- rhombohedral Cu3TaS3Te (R3m): HSE calculated maximum gap around the Fermi energy 2.434 eV, calculated occupied-unoccupied gap 2.434 eV
- Hg3Zn2SeTe4 (Imm2): HSE calculated maximum gap around the Fermi energy 0.542 eV, calculated occupied-unoccupied gap 0.542 eV
- glaserite-type Rb3NaRu2O8, neutral rubidium interstitial, periodic cell with 28 atoms: r2SCAN+rVV10 calculated maximum gap around the Fermi energy 0.640 eV, calculated occupied-unoccupied gap 0.000 eV
- cubic manganese pyroantimonate (Fd-3m), substitutional sulfur on the oxygen site (4-fold site), site fraction 1/28: HSE12 (remark: not the ground state) calculated maximum gap around the Fermi energy 1.589 eV, calculated occupied-unoccupied gap 1.589 eV, M_tot per cell 40 μB, largest atomic spin magnetic moment 4.491 μB
- monoclinic HgZn2Te3 (Cm), substitutional selenium on the tellurium site (site 1 of 6), site fraction 1/18: HSE calculated maximum gap around the Fermi energy 1.257 eV, calculated occupied-unoccupied gap 1.257 eV
- Pb2Cd5Te7 (P1): HSE calculated maximum gap around the Fermi energy 1.538 eV, calculated occupied-unoccupied gap 1.538 eV
- AgAlO2 (Pna21), Se substituting for Ag, 1 in 8: GW (G₀W₀@r2SCAN) calculated maximum gap around the Fermi energy 1.851 eV, calculated occupied-unoccupied gap 1.851 eV; vs observed: undoped AgAlO2 (Pna21): band gap 2.95 eV (powder)
- tetragonal Rb2MgCdF6 (P4/mmm): HSE calculated maximum gap around the Fermi energy 6.632 eV, calculated occupied-unoccupied gap 6.632 eV
- wurtzite AlN (P63mc), Ge substituting for N, 1 in 24: HSE calculated maximum gap around the Fermi energy 2.407 eV, calculated occupied-unoccupied gap 0.717 eV, M_tot per cell 1 μB, largest atomic spin magnetic moment 0.327 μB; vs observed: undoped AlN (P63mc): band gap 6.0 eV (direct)
- cubic barium silicide: HISS calculated maximum gap around the Fermi energy 0.537 eV, calculated occupied-unoccupied gap 0.537 eV; vs observed: BaSi2 (phase not stated): band gap 1.3 eV (approximate value)
- In4NP2As (P1), Pb substituting for In (site 3 of 4), 1 in 16: HSEsol (remark: doubtful: the moment doesn't fit the electron count, so bands are partly filled on this k-mesh) calculated maximum gap around the Fermi energy 0.876 eV, calculated occupied-unoccupied gap 0.000 eV, M_tot per cell 0.500 μB, largest atomic spin magnetic moment 0.127 μB
- monoclinic CaSnAs2O8 (C2/m), neutral vacancy on the arsenic sublattice, periodic cell with 48 atoms: HSE calculated maximum gap around the Fermi energy 2.054 eV, calculated occupied-unoccupied gap 2.054 eV, M_tot per cell 1 μB, largest atomic spin magnetic moment 0.351 μB
- monoclinic Ba2CN2Br2 (C2/m), substitutional sulfur on the bromine site, site fraction 1/8: HSE calculated maximum gap around the Fermi energy 3.536 eV, calculated occupied-unoccupied gap 1.367 eV, M_tot per cell 1 μB, largest atomic spin magnetic moment 0.838 μB
- tetragonal GeSi4 (I-4m2): r²SCAN calculated maximum gap around the Fermi energy 0.706 eV, calculated occupied-unoccupied gap 0.706 eV; vs observed: Si0.8Ge0.2 (alloy, amorphous): optical gap 1.62 eV (film, hydrogenated (a-Si1-xGex:H), glow discharge)
- monoclinic Sb3AsS6 (P2_1/m), substitutional phosphorus on the sulfur site (site 3 of 6), site fraction 1/24: HSE06+D3(BJ) calculated maximum gap around the Fermi energy 0.484 eV, calculated occupied-unoccupied gap 0.000 eV
- Sn2CN2O (Pccn), Cl substituting for O, 1 in 8: DD-r2SCANH calculated maximum gap around the Fermi energy 1.526 eV, calculated occupied-unoccupied gap 1.526 eV, M_tot per cell 1 μB, largest atomic spin magnetic moment 0.073 μB
- tetragonal Sc2InAl2N5 (I4mm): LDA calculated maximum gap around the Fermi energy 0.633 eV, calculated occupied-unoccupied gap 0.633 eV
- In2S3 (R-3c), As substituting for In, 1 in 12: evGW@r2SCAN calculated maximum gap around the Fermi energy 1.588 eV, calculated occupied-unoccupied gap 1.588 eV; vs observed: undoped In2S3 (β, I41/amd): band gap 2.0 eV (direct)
- tetragonal Mg2AgGaSe4 (I-42m): HSE calculated maximum gap around the Fermi energy 2.526 eV, calculated occupied-unoccupied gap 2.526 eV
- trigonal SrVZnF6 (P312), neutral vacancy on the fluorine sublattice, periodic cell with 27 atoms: SOGGA (remark: doubtful) calculated maximum gap around the Fermi energy 1.369 eV
- SnGe2Si13 (Cm), neutral Si vacancy (site 6 of 9), 32-atom cell: HSE (remark: doubtful: the cell, or its vacuum, may be too small for this result) calculated maximum gap around the Fermi energy 0.754 eV, calculated occupied-unoccupied gap 0.754 eV
- rhombohedral RbIrTe2 (R-3m), substitutional ruthenium on the iridium site, site fraction 1/7: LDA (remark: doubtful: the moment doesn't fit the electron count, so bands are partly filled on this k-mesh) calculated maximum gap around the Fermi energy 0.542 eV, calculated occupied-unoccupied gap 0.000 eV
- orthorhombic elemental selenium (P2_12_12_1): rVV10 calculated maximum gap around the Fermi energy 1.125 eV, calculated occupied-unoccupied gap 1.125 eV; vs observed: Se (hexagonal, P3121): band gap 1.74 eV (300 K)
- rock salt gallium(III) nitride, substitutional niobium on the gallium site, site fraction 1/27: GGA-PBEsol (remark: doubtful: the moment doesn't fit the electron count, so bands are partly filled on this k-mesh) calculated maximum gap around the Fermi energy 0.726 eV, calculated occupied-unoccupied gap 0.000 eV; vs observed: undoped GaN (P63mc): band gap 3.3 eV (0 K, direct)
- trigonal Pb4Sn2SeTe5 (P3m1), substitutional silver on the lead site (site 4 of 4), site fraction 1/12: HSE calculated maximum gap around the Fermi energy 0.851 eV, calculated occupied-unoccupied gap 0.000 eV
- cubic SnGe4SiN8 (F-43m), neutral antisite tin on the germanium sublattice, periodic cell with 28 atoms: HSE calculated maximum gap around the Fermi energy 3.053 eV, calculated occupied-unoccupied gap 3.053 eV
- cubic RhSbS (P2_13), substitutional chlorine on the sulfur site, with 12.5% chlorine: r²SCAN calculated maximum gap around the Fermi energy 0.873 eV, calculated occupied-unoccupied gap 0.000 eV
- beta-dibarium titanate: RS-DDH calculated maximum gap around the Fermi energy 6.534 eV, calculated occupied-unoccupied gap 6.534 eV
- rutile stannic oxide (P4_2/mnm), substitutional lithium on the tin site, site fraction 1/8: PBEsol+SOC (remark: doubtful) calculated maximum gap around the Fermi energy 1.196 eV; vs observed: undoped SnO2 (P42/mnm): band gap 3.5 eV (approximate)
- triclinic Y4Zr3O12 (P-1), substitutional sulfur on the oxygen site (site 1 of 6), site fraction 1/24: revPBE0 calculated maximum gap around the Fermi energy 5.798 eV, calculated occupied-unoccupied gap 5.798 eV
- monoclinic lithium superoxide (P2_1/c): HSE calculated maximum gap around the Fermi energy 2.077 eV, calculated occupied-unoccupied gap 2.077 eV
- rhombohedral Y6ScAlN8 (R-3m), neutral vacancy on the yttrium sublattice (site 2 of 3), periodic cell with 48 atoms: HSE (remark: doubtful: the moment doesn't fit the electron count, so bands are partly filled on this k-mesh) calculated maximum gap around the Fermi energy 1.095 eV, calculated occupied-unoccupied gap 0.000 eV, M_tot per cell 2.5 μB, largest atomic spin magnetic moment 0.360 μB